First-principles data

| Crystal | Space group | System | Method | Remark | Result | lab value |
|---|---|---|---|---|---|---|
| AgBr3 | R-3m | - | PET-MAD-S 1.6 (machine-learned potential) | without LO-TO splitting | highest phonon wavenumber at q = 0 (without LO–TO splitting) 177 cm-1 | - |
| HfZr5Rh4Cu2 | I4mm | (110) biaxial strain, ε = +3% | HISS | - | mean atomic volume 18 Å3/atom | - |
| Sc3Ir2Ni | Cmmm | - | r2SCAN | - | computed bandgap 0.0 eV | - |
| ZnSc2SnN4 | I-4 | - | AM05 | - | mean atomic volume 14 Å3/atom | - |
| BaCuAs2 | Cmcm | - | HSE06 | - | density of electronic states g(E) within roughly 0.2 eV on either side of the Fermi level 0.219 states/eV per atom | - |
| RhIn2 | Fm-3m | - | r2SCAN-L | - | ΔHf -0.4 eV/atom | - |
| ilmenite ZnSnO3 | - | (0001) biaxial strain, ε = +1.5% | rigid-ion Morse (force field) | - | strain energy per atom 5.375 meV/atom; average of the two in-plane principal stresses (tension taken as positive) 4.981 GPa | - |
| BaRhGe3 | I4mm | - | HSE06 | - | computed bandgap 0.0 eV | - |
| HfV2C2 | R-3m | - | HSE06 | without LO-TO splitting | highest phonon wavenumber at q = 0 (without LO–TO splitting) 653 cm-1 | - |
| AuCu5 | P-62m | - | PET-OMat-S (machine-learned potential) | - | mean atomic volume 13 Å3/atom | - |
| SrSb2SnO6 | R3 | at 4 GPa | r2SCAN+SOC | - | mean atomic volume 15 Å3/atom | - |
| Y2Cu2Sn2Se5S | P1 | - | SevenNet-l3i5 (machine-learned potential) | - | S-wave velocity of the polycrystalline material 1.722 km s⁻¹; elastic-constant Debye temperature TD 197.3 K | - |
| La4Ir4NiPd | C2/m | - | SevenNet-0 (machine-learned potential) | - | bulk modulus B0 93 GPa | - |
| bcc Pt | - | - | GW (G0W0@PBEsol) | - | computed bandgap 0.0 eV | Pt (phase not stated): band gap 0 eV (a metal, no gap) |
| Zn5STe4 | Imm2 | - | r2SCAN | - | hole effective mass mh* harmonically averaged over directions 0.379 m₀ | - |
| In2Ga2AsSb3 | Pmm2 | (100) biaxial strain, ε = +1% | rev-vdW-DF2 | - | computed bandgap 0.0 eV | - |
| Na3LuI6 | R3 | - | PBEsol | without LO-TO splitting | highest phonon wavenumber at q = 0 (without LO–TO splitting) 150 cm-1 | - |
| HgZnTe2 | P-4m2 | (001) biaxial strain, ε = +3% | r2SCAN | - | lattice thermal conductivity at 300 K, averaged over x, y and z 1.826 W m⁻¹ K⁻¹; phonon thermal conductivity κph in the plane normal to c at 300 K 2.104 W m⁻¹ K⁻¹; c-axis component of the lattice thermal conductivity tensor at 300 K 1.269 W m⁻¹ K⁻¹; Tr(κL)/3 at 300 K with zero isotopic mass variance 1.839 W m⁻¹ K⁻¹ | - |
| AlB3N4 | P-4m2 | (001) biaxial strain, ε = +2.4% | GFN1-xTB (tight binding) | - | strain energy per atom 14.27 meV/atom; average of the two in-plane principal stresses (tension taken as positive) 12.81 GPa | - |
| Ag2HgGeTe4 | I-4 | +1.5% (001) biaxial strain, out-of-plane dimension fixed | r2SCAN | - | wavenumber of the lowest-lying optical phonon at the Brillouin zone centre (negative if imaginary) 23.15 cm-1 | - |
| 8H-ZnS | - | - | Stillinger-Weber (force field) | without LO-TO splitting | highest phonon wavenumber at q = 0 (without LO–TO splitting) 474 cm-1 | ZnS (F-43m): highest zone-centre phonon 278 cm⁻¹ (at 16 K, by Raman scattering) |
| MgSe | R3m | - | r2SCAN | - | mass density 3.275 g cm⁻³; mean distance to the closest neighbouring atom 2.571 angstrom; cell parameter a 4.210 angstrom; c lattice constant 30.71 angstrom; minimum pair distance r_min around Mg sites 2.569 angstrom | MgSe (phase not stated): density 4.21 g/cm³ |
| AuSn2 | R-3m | - | SOGGA | without LO-TO splitting | highest phonon wavenumber at q = 0 (without LO–TO splitting) 115 cm-1 | - |
| RuIrGe2 | Pmc21 | - | vdW-DF2 | - | density of electronic states g(E) within roughly 0.2 eV on either side of the Fermi level 0.614 states/eV per atom | - |